Ta5NbN6 in Cm
functional: DFT-r2SCAN
enthalpy of formation: -1.4 eV/atom

Si8C7Ge in P3m1
functional: DFT (LDA)
remark: doubtful: it includes the strain energy of another functional's geometry
enthalpy of formation: -0.1 eV/atom

LaCd4Ba in F-43m
functional: DFT-PBE
remark: doubtful: it includes the strain energy of another functional's geometry
enthalpy of formation: -0.3 eV/atom

magnesium hafnate in R3c
functional: DFT-PBEsol
enthalpy of formation: -3.3 eV/atom

SnGe in P63/mmc
functional: r²SCAN+D3(BJ)
remark: doubtful: it includes the strain energy of another functional's geometry
enthalpy of formation: 0.3 eV/atom

Mo6YS8 in R-3
functional: PW91
remark: doubtful: it includes the strain energy of another functional's geometry
enthalpy of formation: -0.9 eV/atom

MoW2Si6 in C222
functional: DFT-PBE
remark: doubtful: it includes the strain energy of another functional's geometry
enthalpy of formation: -0.3 eV/atom

Al2AgCo in P4/mmm
functional: r²SCAN+rVV10
enthalpy of formation: -0.3 eV/atom

CsCl-type titanium monoaluminide
functional: DFT-PBE
enthalpy of formation: -0.3 eV/atom
lab value: TiAl (δ): formation enthalpy = -73.9 kJ/mol, or -0.383 eV/atom

AgCo in Cmmm
functional: DFT-PBEsol
enthalpy of formation: 0.5 eV/atom

Au6AsPO8 in P23
functional: SevenNet-l3i5 (machine-learned potential)
enthalpy of formation: -0.4 eV/atom

Cr2Na2B2O7 in P2_1/m
functional: PBE+U
enthalpy of formation: -2.4 eV/atom

WNbTe4 in P-6m2
functional: DFT-PBE
remark: doubtful: it includes the strain energy of another functional's geometry
enthalpy of formation: -0.3 eV/atom

HgCaMg2Se4 in R3m
functional: DFT-PBE
enthalpy of formation: -1.1 eV/atom

Tl4C3 in R-3m
functional: MS2
remark: doubtful: it includes the strain energy of another functional's geometry
enthalpy of formation: 1.6 eV/atom

ScGaN2 in C2
functional: DFT-PBE
enthalpy of formation: -0.9 eV/atom

Na3Li3Bi2 in P3m1
functional: revPBE
remark: doubtful: it includes the strain energy of another functional's geometry
enthalpy of formation: -0.4 eV/atom

Ag2Cu3PdSn2 in Pm
functional: DFT (LDA)
enthalpy of formation: -0.1 eV/atom

ordered Sn0.5Si0.5O2 in Cmmm
functional: DFT (LDA)
enthalpy of formation: -2.5 eV/atom

Ba2CuWO6 in I4/mmm
functional: DFT-r2SCAN
enthalpy of formation: -2.5 eV/atom

HgCd2S2Se in Imm2
functional: PET-OMAD-S (machine-learned potential)
enthalpy of formation: -0.5 eV/atom

Zr2MoCN2 in P3m1
functional: PET-MAD-S 1.6 (machine-learned potential)
enthalpy of formation: -1.2 eV/atom

SnNiCu2 in F-43m
functional: DFT-r2SCAN
remark: doubtful: it includes the strain energy of another functional's geometry
enthalpy of formation: 0.0 eV/atom
lab value: SnNiCu2 (alloy, Fm-3m): formation enthalpy = -56.39 kJ/mol (298 K, tin solution drop calorimetry)

InB5P2Sb4 in P3m1
functional: DFT-PBEsol
enthalpy of formation: 0.3 eV/atom

La2In3Sn2Pb in Pmmm
functional: DFT-PBE
enthalpy of formation: -0.5 eV/atom

AlGa3P3Sb in Pmm2
functional: DFT-r2SCAN
enthalpy of formation: -0.4 eV/atom

CdGeO2Cl2 in Pmm2
functional: PBE+D3(BJ)
enthalpy of formation: -1.1 eV/atom

CoTi4Sb2 in I4/mcm
functional: DFT-PBE
enthalpy of formation: -0.5 eV/atom

Mn2Ni2BaO8 in R-3
functional: PBE+U
enthalpy of formation: -1.7 eV/atom

FeRu in Cmmm
functional: vdW-DF2
remark: doubtful: it includes the strain energy of another functional's geometry
enthalpy of formation: 0.4 eV/atom

ordered MnHg0.5Cd0.5 in Fm-3m
functional: revTPSS
remark: doubtful: it includes the strain energy of another functional's geometry
enthalpy of formation: 0.2 eV/atom

Mn6GeSi in P4/mmm
functional: PET-OMat-S (machine-learned potential)
remark: not the ground state
enthalpy of formation: -0.2 eV/atom